First-principles data

RuOsP4 (P2/m), start: r²SCAN; G₀W₀@r2SCAN; least direct gap by G0W0 from r2SCAN 1.47 eV; excess of the least direct gap over the band gap by G0W0 from r2SCAN 0.40 eV
PdSe2O5 (C2/c); G₀W₀@r2SCAN; least direct gap by G0W0 from r2SCAN 2.97 eV; excess of the least direct gap over the band gap by G0W0 from r2SCAN 0.00 eV
Ac3AgSiSe7 (P63), start: r²SCAN; G₀W₀@r2SCAN; least direct gap by G0W0 from r2SCAN 3.14 eV; excess of the least direct gap over the band gap by G0W0 from r2SCAN 0.15 eV
CaIr2P2 (P3221), start: r²SCAN; G₀W₀@r2SCAN; least direct gap by G0W0 from r2SCAN 0.57 eV; excess of the least direct gap over the band gap by G0W0 from r2SCAN 0.00 eV
barium telluride (BaTe) (R-3m), start: r²SCAN; G₀W₀@r2SCAN; least direct gap by G0W0 from r2SCAN 3.03 eV; excess of the least direct gap over the band gap by G0W0 from r2SCAN 0.28 eV
MgB16N16 (R3m), start: r²SCAN; G₀W₀@r2SCAN; least direct gap by G0W0 from r2SCAN 4.69 eV; excess of the least direct gap over the band gap by G0W0 from r2SCAN 1.38 eV
Li2BeO2 (Ibam); G₀W₀@r2SCAN; least direct gap by G0W0 from r2SCAN 9.14 eV; excess of the least direct gap over the band gap by G0W0 from r2SCAN 0.00 eV
HoWO4Cl (P4/nmm); G₀W₀@r2SCAN (remark: 4f levels left out); least direct gap by G0W0 from r2SCAN 7.03 eV; excess of the least direct gap over the band gap by G0W0 from r2SCAN 0.00 eV
Zr2GeSeS4 (R3m), start: r²SCAN; G₀W₀@r2SCAN; least direct gap by G0W0 from r2SCAN 2.10 eV; excess of the least direct gap over the band gap by G0W0 from r2SCAN 0.50 eV
K3GaV2O8 (C2); G₀W₀@r2SCAN; least direct gap by G0W0 from r2SCAN 6.24 eV; excess of the least direct gap over the band gap by G0W0 from r2SCAN 0.00 eV
pseudocubic cadmium indium selenide, start: r²SCAN; G₀W₀@r2SCAN; least direct gap by G0W0 from r2SCAN 2.09 eV; excess of the least direct gap over the band gap by G0W0 from r2SCAN 0.00 eV [experiment: smallest direct gap = 1.72 eV (photocurrent spectral response in a photoelectrochemical cell)]
Hf3Zr5O15 (P1), start: r²SCAN; G₀W₀@r2SCAN; least direct gap by G0W0 from r2SCAN 2.20 eV; excess of the least direct gap over the band gap by G0W0 from r2SCAN 0.12 eV
layered perovskite strontium orthotitanate, start: r²SCAN; G₀W₀@r2SCAN; least direct gap by G0W0 from r2SCAN 4.30 eV; excess of the least direct gap over the band gap by G0W0 from r2SCAN 0.29 eV
Ba2BiInS5 (Cmc21), start: r²SCAN; G₀W₀@r2SCAN; least direct gap by G0W0 from r2SCAN 3.04 eV; excess of the least direct gap over the band gap by G0W0 from r2SCAN 0.45 eV
MgB2C2 (P-3m1); G₀W₀@r2SCAN; least direct gap by G0W0 from r2SCAN 4.27 eV; excess of the least direct gap over the band gap by G0W0 from r2SCAN 1.12 eV
Bi2In3OF13 (P-1), start: r²SCAN; G₀W₀@r2SCAN; least direct gap by G0W0 from r2SCAN 4.47 eV; excess of the least direct gap over the band gap by G0W0 from r2SCAN 0.14 eV
YVO4 (I41/amd); G₀W₀@r2SCAN; least direct gap by G0W0 from r2SCAN 5.20 eV; excess of the least direct gap over the band gap by G0W0 from r2SCAN 0.00 eV [experiment: band gap = 3.8 eV (zircon, single crystal, optical absorption and reflectance)]
cubic K2Sn2O3, start: r²SCAN; G₀W₀@r2SCAN; least direct gap by G0W0 from r2SCAN 2.65 eV; excess of the least direct gap over the band gap by G0W0 from r2SCAN 0.05 eV
Si12C11 (C222), start: r²SCAN; G₀W₀@r2SCAN; least direct gap by G0W0 from r2SCAN 2.76 eV; excess of the least direct gap over the band gap by G0W0 from r2SCAN 0.75 eV
Y3NbO7 (C2221), start: r²SCAN; G₀W₀@r2SCAN; least direct gap by G0W0 from r2SCAN 5.24 eV; excess of the least direct gap over the band gap by G0W0 from r2SCAN 0.24 eV
LiYO2 (R-3m); G₀W₀@r2SCAN; least direct gap by G0W0 from r2SCAN 5.70 eV; excess of the least direct gap over the band gap by G0W0 from r2SCAN 0.11 eV
CdSiAs2 (Pna21), start: r²SCAN; G₀W₀@r2SCAN; least direct gap by G0W0 from r2SCAN 1.63 eV; excess of the least direct gap over the band gap by G0W0 from r2SCAN 0.00 eV [experiment: CdSiAs2 (chalcopyrite, I-42d): band gap = 1.55 eV (at Γ)]
α-boron oxide (P3121); G₀W₀@r2SCAN; least direct gap by G0W0 from r2SCAN 10.56 eV; excess of the least direct gap over the band gap by G0W0 from r2SCAN 0.27 eV
Ba4Sr4Ca4H5F19 (P-42m), start: r²SCAN; G₀W₀@r2SCAN; least direct gap by G0W0 from r2SCAN 6.45 eV; excess of the least direct gap over the band gap by G0W0 from r2SCAN 0.00 eV
Sc2Ge3Br12 (P-31m), start: r²SCAN; G₀W₀@r2SCAN; least direct gap by G0W0 from r2SCAN 4.18 eV; excess of the least direct gap over the band gap by G0W0 from r2SCAN 0.33 eV
gallium arsenide (GaAs), start: r²SCAN; G₀W₀@r2SCAN; least direct gap by G0W0 from r2SCAN 1.47 eV; excess of the least direct gap over the band gap by G0W0 from r2SCAN 0.00 eV [experiment: band gap = 1.42 eV (300 K, bulk)]
KTaSe2 (P63/mmc), start: r²SCAN; G₀W₀@r2SCAN; least direct gap by G0W0 from r2SCAN 1.41 eV; excess of the least direct gap over the band gap by G0W0 from r2SCAN 0.36 eV
Rb2BeSiO4 (P63mc); G₀W₀@r2SCAN; least direct gap by G0W0 from r2SCAN 6.68 eV; excess of the least direct gap over the band gap by G0W0 from r2SCAN 0.00 eV
CdInAsTe (Pmc21), start: r²SCAN; G₀W₀@r2SCAN; least direct gap by G0W0 from r2SCAN 0.54 eV; excess of the least direct gap over the band gap by G0W0 from r2SCAN 0.00 eV
CrVO4-type InPO4 (Cmcm), start: r²SCAN; G₀W₀@r2SCAN; least direct gap by G0W0 from r2SCAN 5.94 eV; excess of the least direct gap over the band gap by G0W0 from r2SCAN 0.29 eV
rubidium aluminate (RbAlO2) (Fd-3m); G₀W₀@r2SCAN; least direct gap by G0W0 from r2SCAN 6.58 eV; excess of the least direct gap over the band gap by G0W0 from r2SCAN 0.00 eV
LiMg2InTe4 (I-42m), start: r²SCAN; G₀W₀@r2SCAN; least direct gap by G0W0 from r2SCAN 3.27 eV; excess of the least direct gap over the band gap by G0W0 from r2SCAN 0.00 eV